| crystal | symmetry | system | measured | theory | volume per atom [Å³/atom] |
|---|---|---|---|---|---|
| δ-titanium hydride | - | under 3 GPa pressure | TiH2 (Fm-3m) at ambient pressure: volume 7.25 Å³/atom (diffraction) | PBEsol | 7 |
| barium molybdenum tungsten oxide Ba2MoWO8 | I-4, No. 82 | - | - | PBEsol | 16 |
| Ba-Zn compound BaZn | Pm-3m, No. 221 | - | - | r²SCAN | 34 |
| 3C-SiC | F-43m | +1.6% uniaxial strain along [110] | unstrained SiC (F-43m): volume 10.35 Å³/atom (diffraction) | PET-MAD-S 1.6 (machine-learned potential) | 10 |